PBEsol predicts that MgHgS₂ (P3m1) has a hole mass (harmonic mean over directions) of 0.284 m_e.
r2SCAN gives Ti₂CuC (P6₃/mmc) a volume of 12.9 Å³/atom.
PBEsol gives Hf₃NbCN₃ (P3m1) an elastic constant C33 of 574.7 GPa, an elastic constant C44 of 126.9 GPa, a Poisson's ratio (Hill average) of 0.252, a longitudinal speed of sound in a polycrystal of 6.331 km/s, a transverse speed of sound in a polycrystal of 3.644 km/s and an elastic Debye temperature of 535.9 K.
PET-MAD-S 1.6 (machine-learned potential) predicts that alpha-ThSi2-type lanthanum digermanide (uniaxial strain ε = +0.5% along [001]) has a volume of 23.6 Å³/atom.
LAK gives vanadium monoselenide (VSe) (P-6m2) a density of states within about 0.2 eV of the Fermi level of 0.888 states/eV per atom and a mean Fermi velocity of 2.961 10⁵ m/s.
PBEsol gives TiW₂RuN₂ (Imm2) an energy of formation of -0.52 eV/atom.
PBEsol+D3 predicts that Ba₃CaH₄N₄ (I4mm) (remark: doubtful: the cell and its end members may not have kept one structure) has an energy of mixing from BaHN and CaHN in the I4mm structure of 45.60 meV/atom.
mBEEF gives LaAgPt₂Tl₂ (Cccm) an energy of formation of -0.30 eV/atom.
MACE-MPA-0 (machine-learned potential) gives LiZn₂GaS₄ (I-42m) (P = 5 GPa) a volume of 18.9 Å³/atom.
TM predicts that BaRhNiGa₂ (I-4m2) has an energy of formation of -0.44 eV/atom.
PBEsol predicts that AgAlGeO₄ (I-4) has a static permittivity of 7.3.
PET-MAD-S 1.6 (machine-learned potential) gives BaSr₃SnGe₃ (Pmm2) a shear modulus (Hill average) of 26.41 GPa, a Young's modulus (Hill average) of 64.17 GPa, a Poisson's ratio (Hill average) of 0.215, a longitudinal speed of sound in a polycrystal of 3.870 km/s, a transverse speed of sound in a polycrystal of 2.333 km/s and an elastic Debye temperature of 243.1 K.
LDA predicts that CsRbLi₂Te₂ (P4mm) has a calculated band gap of 2.25 eV.
PET-OMat-S (machine-learned potential) gives LaAu₂Ga₂ (I4/mmm) an elastic constant C44 of 26.46 GPa, a Poisson's ratio (Hill average) of 0.360, a longitudinal speed of sound in a polycrystal of 3.353 km/s, a transverse speed of sound in a polycrystal of 1.567 km/s and an elastic Debye temperature of 189.1 K.
r2SCAN predicts that Fr₂CuBr₅ (P4/mmm) has a volume of 38.7 Å³/atom.
HSE06 predicts that Ag3RbS2 (P-4m2) (at 0.5 GPa) has a volume of 23.8 Å³/atom. In the lab, Ag3RbS2 (C2/m) at ambient pressure shows a volume of 23.08 Å³/atom (diffraction).
r²SCAN+SOC gives Pt4SiGe3 (Pm) a calculated band gap of 0.00 eV.
mBEEF predicts that V₃Mo₅ (Im-3m) has a volume of 14.5 Å³/atom.
PBEsol gives TmBi2O4Br (P4/mmm) a density of states within about 0.2 eV of the Fermi level of 0.793 states/eV per atom, a spin polarisation near the Fermi level of -100 % and a largest spin moment on one atom of 1.796 μB.
B3LYP gives AlGa₃Te₆ (P1) an elastic Debye temperature of 178.3 K.
r²SCAN+SOC predicts that Eu₄AgAs (Cmmm) has a net moment of 5.04 μB/atom.
B3LYP predicts that barium platinate (BaPtO₃) (Cmcm) has a calculated band gap of 2.68 eV.
OFR2 predicts that TlGeSbCl₆ (P312) (remark: doubtful) has a mean electron mass of 0.56 m_e.
r2SCAN gives Zn2As2O7 (C2/m) (remark: without LO-TO splitting) a top optical phonon of 985 cm-1.
PBEsol predicts that Au₃SbSeTe₃ (R3m) (remark: without LO-TO splitting) has a top optical phonon of 145 cm-1.
r2SCAN gives Pt₂AlGaGe₂ (P-4m2) (remark: doubtful) a density of states within about 0.4 eV of the Fermi level of 0.338 states/eV per atom.
PBEsol gives YInW₂O₈ (P-3m1) an elastic Debye temperature of 194.5 K.
r2SCAN gives LuPt (Cmcm) (on the lattice of YPt) (remark: without LO-TO splitting) a top optical phonon of 115 cm-1.
PET-OMAD-S (machine-learned potential) gives HZO (HfZrO₄) (Cmmm) a lowest optical phonon at the zone centre (negative if imaginary) of 28.39 cm⁻¹.
r2SCAN predicts that Zr3Ir2PdAl3 (P-62m) has a volume of 17.4 Å³/atom.
r²SCAN0 predicts that Sr₂GeSe₃ (P-3m1) has a calculated smallest direct gap of 3.081 eV.
r²SCAN+D3(BJ) predicts that CrB-type niobium monoboride (Cmcm) has a density of states within about 0.2 eV of the Fermi level of 0.223 states/eV per atom and a mean Fermi velocity of 6.285 10⁵ m/s.